DFT results

Task: estimate the LDA result for a (100)-oriented HgSnS2 surface [P-1] (d_slab = 11.2 Å) (remark: doubtful: it includes the strain energy of another functional's geometry).
Answer: surface energy γ 0.4 J m⁻²

Task: estimate the SCAN+rVV10 result for Ca2Cu8Al15Pb [C2].
Answer: near-Fermi-level density of states (DOS, window half-width ≈ 0.4 eV) 0.245 states/eV per atom

Task: estimate the r2SCAN result for a neutral Cu-on-Ir antisite in IrAgCu6 [P4/mmm] (32-atom cell).
Answer: near-Fermi-level density of states (DOS, window half-width ≈ 0.4 eV) 0.462 states/eV per atom

Q: What does PET-OMat-S+D3(BJ) (machine-learned potential) give for a neutral native P interstitial (P_i) in GaIn7P7Sb [Cm] (relative to the pure elements, supercell of 32 atoms)?
A: The formation energy E_f is 2.1 eV.

Q: What does PBEsol give for Sc3Zn7Ga2 [C2/m]?
A: The E_form is -0.3 eV per atom.

Q: What does PBEsol give for a (110)-oriented NiCo2Fe surface [P4mm] (d_slab = 3.5 Å)?
A: The average nearest-neighbour interatomic distance is 2.358 angstrom, the vertical distance between the film's topmost and bottommost nuclei is 1.788 angstrom and the smallest interatomic separation is 2.318 angstrom.

Task: estimate the HSEsol result for a (10-11)-oriented zinc metagermanate ilmenite surface (d_slab = 16.5 Å).
Answer: ionization potential 8.2 eV

Q: What does rev-vdW-DF2 give for substitutional Si on the Ga site (SiGa) (3-fold site) in SnGa5Ba5 [P-6m2] (1 out of 20)?
A: The near-Fermi-level density of states (DOS, window half-width ≈ 0.4 eV) is 0.408 states/eV per atom.

Q: What does PET-OMat-S (machine-learned potential) give for Mg2Zn2S3Se [Pmm2]?
A: The average volume per atom is 23 Å3/atom.

Task: estimate the PBEsol result for a (110)-oriented AgHS surface [Ama2] (d_slab = 6.5 Å).
Answer: calculated energy band gap 2.1 eV

Q: What does TM give for Na substituting for Sr (8-fold site) in β-Sr2SiO4 [P21/c] (1 in 8) (remark: doubtful: it includes the strain energy of another functional's geometry)?
A: The substitution energy is 4.8 eV.

Experiment gives ZrS3 (P21/m) a band gap of 1.91 eV.
Task: estimate the HSE06+D3(BJ) result for ZrS3 (zirconium trisulfide) [P21/m].
Answer: calculated max. energy gap near EF 2.029 eV and calculated HOMO-LUMO energy gap ΔEHL 2.029 eV

Task: estimate the PBEsol result for substitutional Ni on the Pt site (NiPt) in PtBaP2 [P2/m] (1 out of 8).
Answer: substitution energy 0.8 eV

Q: What does HSE06 give for a (010) film of SnAg2Ba2 (slab thickness of about 13 Å, surface indexed in the ordered cell)?
A: The calculated energy band gap is 0.0 eV.

Q: What does r2SCAN give for the (110) surface of TiMoN [I41md] (7.4 Å film)?
A: The average nearest-neighbour interatomic distance is 1.988 angstrom, the vertical distance between the film's topmost and bottommost nuclei is 6.032 angstrom and the smallest interatomic separation is 1.852 angstrom.

Q: What does r2SCAN give for Hf2S3 [R-3]?
A: The lattice parameter along the a axis is 6.193 angstrom and the lattice parameter c is 18.32 angstrom.

Q: What does EV93 give for a (10-10) film of Sc3As2S (thickness ≈ 10 Å, indexed as {211} in the underlying cubic cell, In substituted for the outermost Sc)?
A: The calculated energy band gap is 0.0 eV.

Task: estimate the r2SCAN result for CoMgLi2N2 [R3m] (remark: not the ground state).
Answer: net spin moment 0.5 μ_B/atom

Task: estimate the r²SCAN+rVV10 result for a sheet of 14H-PbI2 [P3m1] (1 layer).
Answer: cleaving energy 0.2 J m⁻²

Task: estimate the r2SCAN result for the (10-11) surface of Mn3Ge2 [R-3m] (12.6 Å film).
Answer: near-Fermi-level density of states (DOS, window half-width ≈ 0.2 eV) 0.536 states/eV per atom, degree of spin polarisation around EF -14.52 % and largest local magnetic moment (spin contribution) 3.998 μB

Task: estimate the HSE06 result for the (001) surface of CoPt [I41/amd] (9.4 Å film).
Answer: work function φ 4.9 eV

Q: What does r2SCAN give for a (010)-oriented Ni4Pt3Fe surface [Immm] (d_slab = 3.7 Å)?
A: The near-Fermi-level density of states (DOS, window half-width ≈ 0.2 eV) is 1.006 states/eV per atom, the degree of spin polarisation around EF is -67.38 % and the largest local magnetic moment (spin contribution) is 3.484 μB.

Q: What does HSE06 give for a (11-20) film of GaRhCaSr (≈11-Å-thick layer with the outermost Ga substituted by Al, indices in the ordered crystal's lattice basis)?
A: The work function φ is 3.0 eV.

Task: estimate the LDA result for CuPtRhNb [I-4m2].
Answer: near-Fermi-level density of states (DOS, window half-width ≈ 0.2 eV) 0.427 states/eV per atom and average band velocity magnitude at EF 5.570 10⁵ m/s